DFT results

Q: What does GGA-PBEsol give for BaNiO2 (Cmcm, #63) (under +1.2% shear between [001] and [010])?
A: The calculated smallest direct gap is 0.339 eV.

Q: What does SevenNet-l3i5 (machine-learned potential) give for TaCoNi (Imma, #74)?
A: The volume is 12.7 Å3/atom.

Experiment gives ScCuS2 (P3m1) a band gap of 1.8 eV (optical absorption).
Task: estimate the GW (G0W0@r²SCAN) result for ScCuS2 (P-42_1m, #113).
Answer: calculated E_gap 1.70 eV

Q: What does r²SCAN give for Cu2InGaTe4 (I-42m, #121) (ε_biax = +1% in the (001) plane)?
A: The lattice strain perpendicular to the (001) planes is -1.149 %.

Q: What does r²SCAN give for Zr4InSnN2 (P-6m2, #187)?
A: The volume is 17.4 Å3/atom.

Q: What does GGA-PBEsol give for Y4Sc2WO12 (P1, #1)?
A: The formation enthalpy is -3.40 eV per atom.

In the lab, unstrained MnCr2S4 (Fd-3m) shows an ordered moment of 4.7 μB (powder, for Mn, 4.2 K, neutron diffraction).
Task: estimate the HSEsol result for MnCr2S4 (P-1, #2) (keeping the MnCr2Se4 lattice) (remark: doubtful).
Answer: largest on-site spin moment 4.601 μB

Task: estimate the GGA-PBEsol result for TiCu3 (Pmmn, #59) (-1% axial strain in the [010] direction).
Answer: volume 12.4 Å3/atom